Computed values

When ordered Ge0.5Si0.5O2 in P3_121, trigonal is calculated with DD-r2SCANH with spin-orbit coupling, the lowest direct band-to-band transition energy minus band gap in DD-r2SCANH is 0.12 eV.
When 4H-AlN in P6_3mc, hexagonal is calculated with HSE, the calculated bandgap is 5.3 eV. Experimentally, AlN (4H, P63mc) has a band gap of 5.9 eV (film, 298 K, approximate value, epitaxial layer on 4H-SiC, reflectance spectra).
We ran r²SCAN on Ga4 Hf2 N10 Na1 Sc3 in P3m1, trigonal and found that its volumetric mass density is 6.59 g/cm^3, its ΔE vs. competing phases is 26 meV/atom, its cohesive energy (E_coh) is 5.65 eV per atom and its N(EF) is 0.05 per eV per atom.
When B6 Np1 O12 in R-3, rhombohedral is calculated with r2SCAN+rVV10, the atomic volume is 11 Å³ per atom.
We ran r²SCAN on Cd2 Mg1 S4 Zn1 in Pc, monoclinic and found that its volumetric mass density is 3.98 g/cm^3, its ΔE vs. competing phases is 10 meV/atom and its cohesive energy (E_coh) is 3.19 eV per atom.
When the (110) face of Co3 Sb4 Ta3 in I-43d, cubic (ISPIN = 1) is calculated with r2SCAN+rVV10, the VBM depth below vacuum is 4.7 eV.
We ran r²SCAN on K2 O5 Ti2 in Pbam, orthorhombic and found that its atomic volume is 14 Å³ per atom.
We ran HSE06+D3 on F1 H1 O9 Zn9 in P1, triclinic and found that its atomic volume is 11 Å³ per atom.
We ran HSE on BaLa2ZnSe5 in I4/mcm and found that its calculated direct gap Eg^dir is 1.65 eV.
We ran r2SCAN+rVV10 on Be1 Cu1 Ga1 Se3 in P2_1, monoclinic and found that its volumetric mass density is 5.26 g/cm^3, its ΔE vs. competing phases is 28 meV/atom and its cohesive energy (E_coh) is 3.84 eV per atom.
When InTe in C2/m is calculated with r²SCAN, the atomic volume is 38 Å³ per atom. Experimentally, InTe (Fm-3m) has a volume of 29.22 Å³/atom (diffraction).
We ran r²SCAN on In1 N6 Sc3 Zr2 in P-3m1, trigonal and found that its calculated bandgap is 0.4 eV.